Simulation summary

According to PET-OMAD-S (machine-learned potential), Pd3In2Sn3 [R-3m, #166] (under an applied pressure of 5 GPa) has an average volume per atom of 19.0 Å3/atom.
According to DFT-HSE06, AgBaOH [P4/nmm, #129] has a calculated energy gap of 0.00 eV.
At the DFT-PBEsol level, NbSn2 [Fddd, #70] (under biaxial strain of +0.8% in the (001) plane) shows a calculated energy gap of 0.00 eV. Experiment gives unstrained NbSn2 (Fddd) a band gap of 0 eV (a metal, no gap).
At the SevenNet-0 (machine-learned potential) level, CoV2Si2 [P4/mbm] shows a ΔHf of -0.51 eV/atom.
At the DFT-HSE06 level, Cd5S3Se2 [Immm] (+0.75% shear strain between [001] and [100]) shows a calculated energy gap of 0.63 eV.
According to GAM, AgCuCdSiS4 [I-4, #82] has a ΔHf of -0.42 eV/atom.
According to DFT-r2SCAN, LaFeIrGa2 [I-4m2] (on the lattice of LaFeIrSi2) has a net magnetization of 0.43 μB per atom.
At the DFT-PBEsol level, ZnBi2 [P6/mmm, #191] shows an average volume per atom of 27.5 Å3/atom.
At the DD-RSH-CAM level, Ba2ZnWO6 [Fm-3m] shows a calculated energy gap of 5.35 eV.
According to HISS, AgNi2IO6 [R3, #146] (under biaxial strain of +2% in the (0001) plane) (remark: not the ground state) has a calculated energy gap of 3.26 eV.
According to DFT-PBEsol, Rh3Zn2Bi [P-3m1, #164] (remark: without LO-TO splitting) has an ω_max(Γ) of 203 cm⁻¹.
At the DFT-r2SCAN level, Ti4C2TeSe [P-6m2, #187] shows an average volume per atom of 14.3 Å3/atom.